Computed values

compound & space group & system & theory & remark & result & observed \\
\hline
MgCo2In & P4/mmm & - & DFT (LDA) & - & near-Fermi-level density of states (DOS, window half-width ≈ 0.4 eV) 1.417 states/eV per atom & - \\
ordered Ru$_2$Si$_{0.5}$Ge$_{0.5}$ & Pmc2$_1$, orthorhombic & superlattice period 1 + 1 & DFT-r2SCAN & - & near-Fermi-level density of states (DOS, window half-width ≈ 0.4 eV) 0.790 states/eV per atom & - \\
NbWIr6 & P-3m1 & 2 + 2 superlattice & MACE-MPA-0 (machine-learned potential) & - & G$_H$ 191.1 GPa; Hill-averaged Young's modulus 492.8 GPa; Hill-averaged Poisson ratio 0.290; polycrystalline longitudinal sound velocity 5.687 km/s; transverse elastic wave velocity in the polycrystal 3.095 km/s; Debye temperature from elastic constants 417.9 K & - \\
Gd1 Ir4 Lu1 Ti4 & P4/mmm, tetragonal & superlattice period 1 + 1 & DFT-PBEsol & - & near-Fermi-level density of states (DOS, window half-width ≈ 0.4 eV) 0.938 states/eV per atom; spin polarization near the Fermi level -7.63 %; largest single-site spin moment (m$_{max}$) 7.101 μB & - \\
Nb2AlGa & I-4m2 & 1 + 1 superlattice & DFT-PBEsol & - & near-Fermi-level density of states (DOS, window half-width ≈ 0.4 eV) 0.349 states/eV per atom & - \\
Cu1 P2 U1 & P4/nmm, tetragonal & - & PET-OMat-S (machine-learned potential) & - & formation energy -0.64 eV/atom & - \\
Ni1 Pd1 Si1 & P4/nmm, tetragonal & - & DFT (LDA) & - & formation energy -0.73 eV/atom & - \\
Cr & Im$\bar{3}$m, cubic & - & DFT-r2SCAN & - & volume 11.2 Å³ per atom & volume = 11.99 Å³/atom (diffraction) \\
CrMoCN & P-3m1 & - & r2SCAN-L & - & near-Fermi-level density of states (DOS, window half-width ≈ 0.4 eV) 0.409 states/eV per atom & - \\
Cu2 O3 Pb1 & Pmmn, orthorhombic & - & DFT (LDA) & - & near-Fermi-level density of states (DOS, window half-width ≈ 0.4 eV) 0.344 states/eV per atom & - \\
ordered TaTeSe$_{1.5}$S$_{1.5}$ & C2, monoclinic & superlattice period 2 + 2 & DFT-PBEsol & - & formation energy -0.52 eV/atom & - \\
MgAgAs & P4/nmm & - & DFT-HSE06 & - & theoretical electronic band gap 0.00 eV & - \\
Bi1 In1 P2 & R3m, rhombohedral & - & DFT-HSE06 & - & theoretical electronic band gap 0.00 eV & - \\
Fe1 Li1 Nb1 Sn1 & F$\bar{4}$3m, cubic & - & MACE-MPA-0 (machine-learned potential) & - & formation energy -0.20 eV/atom & - \\
Mo1 Pd1 Pt1 & Cmmm, orthorhombic & superlattice period 1 + 1 & AM05 & - & near-Fermi-level density of states (DOS, window half-width ≈ 0.4 eV) 0.769 states/eV per atom & - \\
Co1 Cr4 Rh1 & Pmma, orthorhombic & superlattice period 2 + 2 & DFT-PBEsol & - & net magnetic moment μ 0.04 μ_B/atom & - \\
Ge1 Pd1 Pt1 & P4/nmm, tetragonal & - & DFT-r2SCAN & - & theoretical electronic band gap 0.00 eV & - \\
Bi1 Co1 Ga2 La1 & P4/mmm, tetragonal & - & DFT-PBEsol & - & Debye temperature from elastic constants 232.1 K & - \\
Al3 Ru2 & I4/mmm, tetragonal & - & BEEF-vdW & - & near-Fermi-level density of states (DOS, window half-width ≈ 0.4 eV) 0.339 states/eV per atom & - \\
Br3 Cl3 Ge1 Li1 Na1 Pb1 & R3, rhombohedral & superlattice period 2 + 2 & rSCAN & doubtful: it includes the strain energy of another functional's geometry & formation energy -1.37 eV/atom & - \\
SrIrRhB2 & P2/c & 2 + 2 superlattice & DFT-PBEsol & - & near-Fermi-level density of states (DOS, window half-width ≈ 0.4 eV) 0.210 states/eV per atom & - \\
MnCoSi & Pnma & - & DFT-r2SCAN & - & volume 12.0 Å³ per atom & volume = 12.27 Å³/atom (diffraction) \\
ordered Zr$_{0.5}$Ti$_{0.5}$Cl$_2$Br$_2$ & P$\bar{1}$, triclinic & superlattice period 2 + 2 & rev-vdW-DF2 & doubtful & m$_e$* 7.70 m₀ & - \\
Sr4CdInSi2 & Pmm2 & 1 + 1 superlattice & DFT (LDA) & doubtful: it includes the strain energy of another functional's geometry & formation energy -0.40 eV/atom & - \\